Simulation summary

According to DFT-PBE, tetragonal CuAlTe2 (I-42d, No. 122) (uniaxially strained by +2.4% along [110]) has a ΔE vs. the undeformed cell of 3.112 meV per atom and a tension-positive uniaxial stress of 1.493 GPa.

At the PBE+D3(BJ) level, trigonal Pt3S4Se2 (P-3m1, No. 164) shows a crystallographic density D_x of 8.915 g/cm3, a ⟨d_NN⟩ of 2.431 Å, an a-axis length of 3.642 Å, a cell length c of 14.13 Å and a mean distance d_avg of the 6 nearest atoms from the Pt site of 2.438 Å.

According to DFT-PBEsol, rhombohedral NaCu3O2 (R-3m, No. 166) (with the lattice vectors of InCu3O2) has a ⟨d_NN⟩ of 1.943 Å.

At the DFT-PBE level, cubic Sr2ZnMoO6 (Fm-3m, No. 225) (at a pressure of 2.5 GPa) shows a cell volume per atom of 13 Å^3/atom. In experiments on Sr2ZnMoO6 (I4/m) at ambient pressure, the volume is 12.46 Å³/atom (diffraction).

According to PET-OMat-S (machine-learned potential), orthorhombic HfZr3O8 (Pmm2, No. 25) has a lowest Γ-point phonon frequency excluding acoustic modes (imaginary reported as negative) of 73.49 cm⁻¹.

At the DFT (LDA) level, PbHg4Se5 (Imm2) shows a crystallographic density D_x of 7.816 g/cm3, a ⟨d_NN⟩ of 2.656 Å, an a-axis length of 4.345 Å, a cell parameter along the b axis of 22.45 Å, a cell length c of 6.119 Å and a mean distance d_avg of the 4 nearest atoms from the Hg site of 2.642 Å.

At the DFT-PBEsol level, monoclinic Ru5Cu2Al3 (P2/m, No. 10) (at a pressure of 10 GPa) shows a cell volume per atom of 12 Å^3/atom.

At the rSCAN level, a free-standing 2D crystal of WS2 (uniaxial Δa/a_0 = +6%, with a the shortest lattice vector) shows an average DOS within approximately ±0.2 eV of the Fermi level of 0.330 states/eV per atom.

According to PET-OMAD-S+D3(BJ) (machine-learned potential), rhombohedral ScInN2 (R-3m, No. 166) (remark: without LO-TO splitting) has a highest phonon wavenumber at q = 0 (without LO–TO splitting) of 591 cm⁻¹.

At the DFT (LDA) level, tetragonal Hf2SnSiO8 (I-4m2, No. 119) (remark: doubtful: it includes the strain energy of another functional's geometry) shows a ΔH_f of -3.1 eV per atom.

According to DFT-PBE, a free-standing 2D crystal of Ga2SeTe2 has an electron work function of 4.8 eV.

At the DFT-PBE level, orthorhombic RbKNiAs2 (Cmcm, No. 63) shows a total magnetic moment per atom of 0.0 μB/atom.

According to DFT-PBE, rock-salt AlN has a static dielectric constant of 20. Experiment gives AlN (hexagonal, P63mc) a static permittivity of 8.5.

According to optB88-vdW, trigonal Sn2SSe3 (P-3m1, No. 164) (P-3m1-ordered, unlike-pair fraction 12%) (remark: doubtful: it includes the strain energy of another functional's geometry) has an E − E(P3m1 ordering) of 0.240 meV per atom.

According to MS2, α-GeSe has a harmonic average of the effective mass of holes over crystal directions of 0.346 mₑ.

According to PBE+D3, tetragonal K2SrH2Br2 (P4/mmm, No. 123) (remark: doubtful: it includes the strain energy of another functional's geometry) has a ΔH_f of -1.2 eV per atom.

According to DFT-PBE, orthorhombic Nb3CrP3 (Cmcm, No. 63) has a cell volume per atom of 16 Å^3/atom.

At the DFT (r2SCAN) level, tetragonal Zn3SnTe4 (P4/mmm, No. 123) shows a ΔH_f of -0.2 eV per atom.

At the MACE-MPA-0 (machine-learned potential) level, monoclinic Ge5Si9 (C2, No. 5) ((001)-plane biaxial strain: +1.6%) shows a cell volume per atom of 22 Å^3/atom.

At the PBE+U level, orthorhombic La4MnFeO8 (Cmmm, No. 65) shows a ΔH_f of -3.1 eV per atom.

According to DFT-PBE, trigonal Nb2Pb4C3Ge3 (P3m1, No. 156) has a ΔH_f of 0.6 eV per atom.

According to DFT (LDA), rhombohedral ScIn3O6 (R3, No. 146) has an a-axis length of 5.417 Å, a cell length c of 14.36 Å, a crystallographic density D_x of 6.627 g/cm3 and a ⟨d_NN⟩ of 2.086 Å.

According to vdW-DF-C09, trigonal Ti2SSe3 (P-3m1, No. 164) (P-3m1-ordered, unlike-pair fraction 12%) has a ΔH_f of -1.3 eV per atom.

At the DFT-PBEsol level, cubic perovskite SrCoO3 (Pm-3m) shows an a-axis length of 3.783 Å, a crystallographic density D_x of 5.968 g/cm3, a ⟨d_NN⟩ of 2.048 Å, a shortest Co nearest-neighbour distance of 1.891 Å and a longest Co–neighbour distance in the first coordination sphere of 1.891 Å. As measured, it has a = 3.829 Å (diffraction) and a density of 5.605 g/cm³ (perovskite, from unit-cell volume).